Computed values

Formula; Symmetry; Case; Method; Remark; Result; measured
Ag3V; Pm-3m, cubic; +0.5% uniaxial strain along [111]; LDA; -; theoretical band-gap energy 0.0 eV; -
Sn4SSe5Te2; P3m1, trigonal; +2% biaxial strain in the (0001) plane; PBE+D3(BJ); -; "a-axis lattice constant 3.939 Å; lattice parameter c 23.89 Å; theoretical density 5.984 g cm⁻³; mean nearest-neighbour (NN) spacing 2.777 Å; shortest Te–neighbor distance in the first coordination shell 2.928 Å; longest Te–neighbour distance in the first coordination sphere 2.940 Å"; -
SnZrPb2O6; Pmm2, orthorhombic; -; r2SCAN; doubtful; hole effective mass (harmonic mean over directions) 1.039 mₑ; -
ZnSnO3 (zinc metastannate); C2/m, monoclinic; +3.6% uniaxial strain along [010], other dimensions held; PBEsol; -; theoretical lowest direct band-gap energy E_dir 0.623 eV; unstrained ZnSnO3 (R-3): band gap 3.7 eV (powder, optical absorption)
GeSi2; Imma, orthorhombic; -; PBE; doubtful; m_e* 0.34 mₑ; -
AlCuBe4; F-43m, cubic; -4.5% biaxial strain in the (110) plane; PBE; doubtful; E(ε) − E(0) 41.82 meV per atom; -
ordered Mg0.5Zn0.5Se; P3m1, trigonal; +2.25% uniaxial strain along [0001]; GW (G0W0 from PBE); -; theoretical band-gap energy 2.8 eV; -
W2NaO6; Fm-3m, cubic; -; r2SCAN; -; DOS within ~0.2 eV of E_F 0.145 states/eV per atom; -